RuCo<sub>2</sub>NiSi<sub>8</sub> (space group #160)
functional: DFT-r2SCAN
V/N: 13.2 A^3/atom

MgZn<sub>3</sub>S<sub>2</sub>Se<sub>2</sub> (space group #8)
functional: DFT-PBEsol
V/N: 21.6 A^3/atom

FeCo<sub>2</sub>Pd (space group #99)
functional: DFT-PBE
V/N: 12.4 A^3/atom

GdVB<sub>4</sub> (space group #55)
functional: PBE+U
V/N: 10.2 A^3/atom

Hf<sub>3</sub>C<sub>2</sub>N (space group #12)
functional: revTPSS
V/N: 12.1 A^3/atom

In<sub>4</sub>PAsSb<sub>2</sub> (space group #156)
functional: rSCAN
V/N: 31.0 A^3/atom

HgCdSe<sub>2</sub> (space group #156)
functional: PBEsol+D3(BJ)
V/N: 27.8 A^3/atom

TaNbAsP (space group #44)
functional: SevenNet-0 (machine-learned potential)
V/N: 17.0 A^3/atom

Cu<sub>2</sub>TlSe<sub>2</sub> (space group #139), +1.5% uniaxial strain along [100]
functional: PET-OMat-S (machine-learned potential)
V/N: 21.6 A^3/atom

Ag, +1% uniaxial strain along [001]
functional: DFT-PBEsol
V/N: 16.6 A^3/atom
measured: unstrained Ag (Fm-3m): volume = 16.87 Å³/atom (diffraction)

CdHF (space group #216)
functional: DFT-r2SCAN
V/N: 12.3 A^3/atom

In<sub>2</sub>AlAs<sub>3</sub> (space group #156)
functional: DFT-PBEsol
V/N: 26.4 A^3/atom

CdI2-type HfS<sub>2</sub>
functional: CHGNet 0.3.0+D3(BJ) (machine-learned potential)
V/N: 21.9 A^3/atom

Ru<sub>2</sub>Cl<sub>3</sub>Br<sub>3</sub> (space group #6)
functional: DFT (LDA)
V/N: 22.3 A^3/atom

purple plague (AuAl<sub>2</sub>), at 3 GPa
functional: EAM (force field)
V/N: 19.0 A^3/atom
measured: AuAl2 (Fm-3m) at ambient pressure: volume = 18.00 Å³/atom (diffraction)

InSe (space group #160)
functional: MACE-MPA-0+D3(BJ) (machine-learned potential)
V/N: 30.2 A^3/atom

AgIn (space group #156)
functional: MACE-MPA-0 (machine-learned potential)
V/N: 21.6 A^3/atom

cubic perovskite SrZrO<sub>3</sub>
functional: PET-MAD-S 1.6+D3(BJ) (machine-learned potential)
V/N: 14.1 A^3/atom
measured: SrZrO3 (Pnma): volume = 13.79 Å³/atom (diffraction)

ZrTi<sub>5</sub> (space group #187), at 20 GPa
functional: DFT-r2SCAN
V/N: 15.9 A^3/atom

MgCdCo<sub>4</sub>O<sub>8</sub> (space group #216), -0.75% biaxial strain in the (110) plane
functional: CHGNet 0.3.0 (machine-learned potential)
V/N: 10.4 A^3/atom

ZrRuSi<sub>4</sub> (space group #38)
functional: PET-OMat-S (machine-learned potential)
V/N: 15.0 A^3/atom

LaFe<sub>2</sub>Pb<sub>2</sub> (space group #139)
functional: DFT-PBEsol
V/N: 22.4 A^3/atom

Y<sub>2</sub>ScAlN<sub>4</sub> (space group #166), +1% biaxial strain in the (10-10) plane
functional: DFT (LDA)
V/N: 11.9 A^3/atom

Sr<sub>4</sub>Co<sub>3</sub>F<sub>14</sub> (space group #189)
functional: PBE+U
V/N: 14.2 A^3/atom

Al
functional: DFT (LDA)
V/N: 15.7 A^3/atom
measured: volume = 16.60 Å³/atom (diffraction)

RuCo<sub>4</sub>Si<sub>10</sub> (space group #139), +1% biaxial strain in the (001) plane
functional: DFT-PBE
V/N: 13.3 A^3/atom

VSnS<sub>4</sub> (space group #65)
functional: PET-OMat-S (machine-learned potential)
V/N: 21.0 A^3/atom

LuTaO<sub>4</sub> (space group #5)
functional: DFT-PBE
V/N: 12.9 A^3/atom
measured: LuTaO4 (P2/c): volume = 11.92 Å³/atom (diffraction)

SnTe<sub>2</sub> (space group #227)
functional: DFT (LDA)
V/N: 29.6 A^3/atom

Ni (space group #229)
functional: DFT-PBEsol
V/N: 10.5 A^3/atom
measured: Ni (Fm-3m): volume = 10.94 Å³/atom (diffraction)

NbWO<sub>5</sub> (space group #107)
functional: DFT-PBEsol
V/N: 18.1 A^3/atom

cubic CsSnBr<sub>3</sub>
functional: PET-OMat-S (machine-learned potential)
V/N: 41.1 A^3/atom